DFT results

wolframite InNbO₄ by hybrid DFT (HSE06) => volume per atom 12.0 A^3/atom; vs expt.: volume = 11.96 Å³/atom (diffraction)
Ni₂ZrGe₂ [I4/mmm] by DFT (PBEsol) => volume per atom 14.4 A^3/atom
TaVP2O10 [P4mm] by optB88-vdW => volume per atom 11.7 A^3/atom
ScPt₄Au [F-43m] by r2SCAN+rVV10 => volume per atom 16.9 A^3/atom
ordered Hf₀.₅Zr₀.₅N [P6₃/mmc] by DFT (PBEsol) => volume per atom 11.6 A^3/atom
TlInZrBr₆ [R3] by rev-vdW-DF2 => volume per atom 32.2 A^3/atom
ordered In₀.₇₅Al₀.₂₅Sb [C2/m] by DFT (r2SCAN) => volume per atom 27.0 A^3/atom
Ta₈Cr [I4/mmm] by DFT (PBEsol) => volume per atom 17.0 A^3/atom